Computed values

| compound | symmetry | system | theory | remark | result | observed |
|---|---|---|---|---|---|---|
| NbAuIn | P63/mmc, #194 | - | r²SCAN+SOC | - | near-Fermi-level density of states (DOS, window half-width ≈ 0.4 eV) 0.826 states/eV per atom | - |
| Sc2GaAl5N8 | Cm | neutral Ga interstitial, 32-atom cell, from the pure elements | GGA-PBEsol | - | formation energy E_f 7.28 eV | - |
| LaLu3Co2Sn5 | Cm, #8 | - | PET-OMat-S (machine-learned potential) | - | ΔH_f -0.55 eV per atom | - |
| Pb5STe4 | Immm, #71 | - | GFN1-xTB (tight binding) | - | bulk modulus K 97 GPa | - |
| CrIn2Se4 | Imma | neutral In-on-Se antisite (next to 2 Cr and 2 In), 28-atom cell | HSE | - | near-Fermi-level density of states (DOS, window half-width ≈ 0.4 eV) 0.145 states/eV per atom; spin polarization near E_F 14.22 %; total spin moment per cell 14.7 μB; maximum atom-resolved spin moment 3.563 μB | - |
| CdZn2HgTe4 | I-4, #82 | - | GGA-PBEsol | - | lattice parameter a 6.297 angstrom; cell length c 12.49 angstrom; mass per unit volume 6.399 g/cc; average nearest-neighbor distance 2.677 angstrom; average bond length from Zn to its 4 closest atoms 2.633 angstrom | - |
| SrGaN (100) surface | P4/nmm, #129 | film thickness 7.5 Å | WC | - | calculated electronic band gap 0.00 eV | - |
| Ag2MnSnS4 | I-4, #82 | Pb_Sn, 1 out of 4 | revPBE0 | - | calculated widest band gap in the vicinity of the Fermi level 2.179 eV; calculated energy gap between occupied and unoccupied states 2.179 eV; total spin moment per cell 0.000 μB; maximum atom-resolved spin moment 4.493 μB | undoped Ag2MnSnS4 (monoclinic): band gap = 2.0 eV |
| La2RhGa | P21/m, #11 | - | r²SCAN | - | near-Fermi-level density of states (DOS, window half-width ≈ 0.2 eV) 0.738 states/eV per atom | - |
| La2SbTe3 (100) surface | P4/nmm, #129 | film thickness 8.8 Å | sX-LDA | doubtful: it includes the strain energy of another functional's geometry | surface energy 0.75 J/m2 | - |
| In2Al2AsSb3 | P-4m2, #115 | As_Sb⁰ (next to 4 In), 32-site supercell | r²SCAN | - | average outward movement of the atoms coordinating the defect site -0.129 angstrom; maximum host-atom displacement 0.130 angstrom | - |
| Na2PdCl6 | R-3 | sheet, 2 layers | DFT-LDA | - | ionisation energy 7.87 eV | - |
| Cu3AsS4 | P-43m, #215 | Pd_As, 1 out of 4 | rev-vdW-DF2 | - | near-Fermi-level density of states (DOS, window half-width ≈ 0.4 eV) 0.482 states/eV per atom | - |
| Sc2InN3 | P2/m, #10 | Hg_In, 1 out of 4 | DFT-LDA | doubtful: it includes the strain energy of another functional's geometry | substitutional energy 2.96 eV | - |
| CsAgTeS3 | P21/c, #14 | Mg_Ag, 1 out of 4 | TASK | doubtful | total spin moment per cell 0.992 μB | - |
| Sc3ZrN4 | Cmmm | neutral N vacancy (next to 4 Sc and 2 Zr), 32-atom cell | GGA-PBEsol | - | near-Fermi-level density of states (DOS, window half-width ≈ 0.4 eV) 0.198 states/eV per atom | - |
| LiSnBr3 (010) surface | P21/m, #11 | film thickness 8.6 Å | r²SCAN | - | surface energy 0.10 J/m2 | - |
| SrMg2Sn2 | Cmme, #67 | Ge_Sn (4-fold site), 1 out of 12 | optB88-vdW | - | near-Fermi-level density of states (DOS, window half-width ≈ 0.4 eV) 0.206 states/eV per atom | - |
| AgF2H | R-3m, #166 | V_F⁰, 32-site supercell | HSE | doubtful | calculated widest band gap in the vicinity of the Fermi level 1.191 eV | - |
| Sn2Si2CGe3 | Cmm2, #35 | V_C⁰ (next to 4 Sn), 32-site supercell, all Δμ = 0 relative to the elemental phases | GGA-PBEsol | - | formation energy E_f -1.32 eV | - |
| Mo4C3Si | Pmm2, #25 | In_Si, 1 out of 4 | r²SCAN | - | near-Fermi-level density of states (DOS, window half-width ≈ 0.4 eV) 0.385 states/eV per atom | - |
| ZrGe2N4 | R3m, #160 | Al_Ge (3-fold site), 1 out of 8 | r²SCAN | - | lattice parameter a 6.045 angstrom; cell length c 15.04 angstrom; mean dopant–neighbour distance over the 3 closest atoms 1.900 angstrom; ΔV/V (per-atom volumes) -0.505 % | - |
| LaSc2Al2 (100) surface | P4/mbm, #127 | film thickness 17.0 Å | HISS+SOC | - | near-Fermi-level density of states (DOS, window half-width ≈ 0.2 eV) 0.576 states/eV per atom | - |
| ferroelectric LiTaO3 | R3c | Ge substituting for O, 1 in 24 | r²SCAN0 | - | calculated widest band gap in the vicinity of the Fermi level 3.229 eV; calculated energy gap between occupied and unoccupied states 2.221 eV | undoped LiTaO3 (R3c): band gap = 4.8 eV (powder, UV-vis diffuse reflectance) |
| IrRh2Co4 (100) surface | C2/m, #12 | film thickness 12.7 Å | GGA-PBEsol | - | magnetic moment per atom 1.16 μB/atom | - |
| Pd3NiCu2 | P4/mmm, #123 | - | HISS | - | magnetic moment per atom 0.19 μB/atom | - |
| InNiO3 | Pnma, #62 | - | GGA-PBEsol | doubtful: two programs disagree under PBEsol | near-Fermi-level density of states (DOS, window half-width ≈ 0.4 eV) 0.325 states/eV per atom | - |
| Ba3LaRu2O9 | P63/mmc, #194 | Rh_Ru, 1 out of 4 | r²SCANh | - | calculated energy gap between occupied and unoccupied states 0.348 eV; total spin moment per cell 7 μB; maximum atom-resolved spin moment 1.626 μB | - |
| In2Al2BAs5 (11-20) surface | R3m, #160 | film thickness 4.0 Å | HISS | - | calculated electronic band gap 2.24 eV | - |
| InGeI3 (110) surface | Cmcm, #63 | film thickness 8.3 Å | HSE | - | average nearest-neighbor distance 2.898 angstrom; separation of the film's two opposite outermost atomic planes 7.182 angstrom; minimum interatomic distance 2.718 angstrom | - |
| Hg2Zn3Se3Te2 | R3m, #160 | - | GGA-PBEsol | - | ΔH_f -0.36 eV per atom | - |
| NiAu2Zn (110) surface | P4mm, #99 | film thickness 8.1 Å | SG4 | - | WF 4.78 eV | - |